{"compound": "TiRu2Ge", "space_group": "Fm-3m", "method": "optB88-vdW", "volume [Å3/atom]": 14}
{"compound": "CrF3 (chromium(III) fluoride)", "space_group": "R-3c", "method": "LAK", "volume [Å3/atom]": 12}
{"compound": "rock salt zirconium nitride", "method": "PET-OMATPES (a learned potential that was trained on r²SCAN), at its own relaxed structure and not DFT's", "volume [Å3/atom]": 12, "experiment": "volume = 11.99 Å³/atom (diffraction)"}
{"compound": "K2O2 (potassium peroxide)", "space_group": "Cmce", "method": "HSEsol", "volume [Å3/atom]": 18, "experiment": "volume = 19.10 Å³/atom (diffraction)"}